GaAl5N5P (#146), Ge-for-Al substitution (site 1 of 3), 1 in 10 | HSE06 hybrid DFT | calculated widest gap in the density of states around EF 1.815 eV | calculated energy of the lowest unoccupied state relative to the highest occupied state 0.098 eV | net spin magnetization integrated over the cell 0.994 Bohr magnetons | highest spin moment of any atom 0.221 Bohr magnetons
Ga7P2As5 (#8), neutral As vacancy (site 5 of 5), 28-atom cell | PBEsol+D3(BJ) | calculated widest gap in the density of states around EF 0.255 eV | calculated energy of the lowest unoccupied state relative to the highest occupied state 0.000 eV
alpha-GeSe (#62), Br-for-Se substitution, 1 in 16 | r2SCAN+rVV10 | calculated widest gap in the density of states around EF 0.798 eV | calculated energy of the lowest unoccupied state relative to the highest occupied state 0.000 eV; vs experimental value: undoped GeSe (Pnma): band gap 1.08 eV (powder, optical reflectance)
Na4NiTeO6 (#2), neutral O vacancy (site 3 of 6), 48-atom cell | DD-RSH-CAM | calculated widest gap in the density of states around EF 4.501 eV | calculated energy of the lowest unoccupied state relative to the highest occupied state 4.501 eV | net spin magnetization integrated over the cell 8 Bohr magnetons | highest spin moment of any atom 1.828 Bohr magnetons
In2Ga4P3As3 (P-4m2), neutral P interstitial, 24-atom cell | HSE06 hybrid DFT | calculated widest gap in the density of states around EF 0.209 eV | calculated energy of the lowest unoccupied state relative to the highest occupied state 0.000 eV
rhombohedral LaGaO3 (#167), Na-for-La substitution, 1 in 6 | r2SCAN meta-GGA | calculated widest gap in the density of states around EF 4.223 eV | calculated energy of the lowest unoccupied state relative to the highest occupied state 0.000 eV; vs experimental value: undoped LaGaO3 (orthorhombic perovskite, Pnma): band gap 4.4 eV
Ga5AlP5As (P1), S substituting for P (site 4 of 5), 1 in 10 | HSE06 hybrid DFT | calculated widest gap in the density of states around EF 0.438 eV | calculated energy of the lowest unoccupied state relative to the highest occupied state 0.000 eV
Fe2P2O7 (#12) | DFT (PBEsol) | calculated widest gap in the density of states around EF 0.457 eV | calculated energy of the lowest unoccupied state relative to the highest occupied state 0.306 eV
cubic BaSi2, Be-for-Si substitution, 6.25% Be | HSE12 (remark: doubtful: a hybrid seldom loses a moment, so this one has probably kept a false state from its start) | calculated widest gap in the density of states around EF 0.246 eV | calculated energy of the lowest unoccupied state relative to the highest occupied state 0.246 eV | net spin magnetization integrated over the cell 0.000 Bohr magnetons | highest spin moment of any atom 0.000 Bohr magnetons; vs experimental value: undoped BaSi2 (orthorhombic): band gap 1.3 eV (polycrystal, resistivity vs temperature)
double perovskite Sr2AlNbO6, Cd-for-Nb substitution, 1 in 4 | r2SCAN meta-GGA | calculated widest gap in the density of states around EF 2.990 eV | calculated energy of the lowest unoccupied state relative to the highest occupied state 0.000 eV
MgCd4S3Te2 (#119), neutral S vacancy (site 1 of 2), 30-atom cell | PBE0+SOC | calculated widest gap in the density of states around EF 2.377 eV | calculated energy of the lowest unoccupied state relative to the highest occupied state 2.377 eV
bixbyite In2O3 (Ia-3) | DFT-LDA | calculated widest gap in the density of states around EF 1.011 eV | calculated energy of the lowest unoccupied state relative to the highest occupied state 1.011 eV; vs experimental value: band gap 2.8 eV (cubic, direct)
cubic BaZrO3 (#221) | DFT (PBEsol) | calculated widest gap in the density of states around EF 3.164 eV | calculated energy of the lowest unoccupied state relative to the highest occupied state 3.164 eV; vs experimental value: band gap 5.3 eV (cubic perovskite)
K3NiO2 (#92) | sX-LDA | calculated widest gap in the density of states around EF 1.172 eV | calculated energy of the lowest unoccupied state relative to the highest occupied state 1.172 eV | highest spin moment of any atom 1.312 Bohr magnetons
orthorhombic LaInO3, Y-for-La substitution, 1 in 8 | HSE06 hybrid DFT | calculated widest gap in the density of states around EF 4.291 eV | calculated energy of the lowest unoccupied state relative to the highest occupied state 4.291 eV
Na2HgSe2 (#139) | GW (G₀W₀@r2SCAN) | calculated widest gap in the density of states around EF 2.666 eV | calculated energy of the lowest unoccupied state relative to the highest occupied state 2.666 eV
CuBC4N4 (P-43m) | HSE12s | calculated widest gap in the density of states around EF 5.119 eV | calculated energy of the lowest unoccupied state relative to the highest occupied state 5.119 eV
YAgSeTe (#35), neutral Te-on-Se antisite defect, 32-atom cell | DD-RSH-CAM+SOC | calculated widest gap in the density of states around EF 1.469 eV | calculated energy of the lowest unoccupied state relative to the highest occupied state 1.469 eV
4H-SnS2 (#186), Zn-for-Sn substitution, 1 in 8 | PBE0 | calculated widest gap in the density of states around EF 1.030 eV | calculated energy of the lowest unoccupied state relative to the highest occupied state 0.000 eV | net spin magnetization integrated over the cell 2 Bohr magnetons | highest spin moment of any atom 0.213 Bohr magnetons; vs experimental value: undoped SnS2 (4-layer polytype, P63mc): band gap 2.22 eV (optical absorption)
LiBaOH (#129) | HSE06 hybrid DFT | calculated widest gap in the density of states around EF 3.343 eV | calculated energy of the lowest unoccupied state relative to the highest occupied state 3.343 eV
W2MoSe2Te4 (P-6m2) | DFT-LDA | calculated widest gap in the density of states around EF 0.231 eV | calculated energy of the lowest unoccupied state relative to the highest occupied state 0.231 eV
NaYTl2Cl6 (#148), neutral Tl-on-Y antisite defect, 40-atom cell | HISS | calculated widest gap in the density of states around EF 4.003 eV | calculated energy of the lowest unoccupied state relative to the highest occupied state 4.003 eV
ZnGa2GeO6 (#164), neutral Ge-on-Ga antisite defect, 40-atom cell | r2SCAN meta-GGA | calculated widest gap in the density of states around EF 0.751 eV | calculated energy of the lowest unoccupied state relative to the highest occupied state 0.000 eV
KMg4Sb3 (#123), Ag-for-Mg substitution, 1 in 16 | HSE06 hybrid DFT | calculated widest gap in the density of states around EF 0.706 eV | highest spin moment of any atom 0.256 Bohr magnetons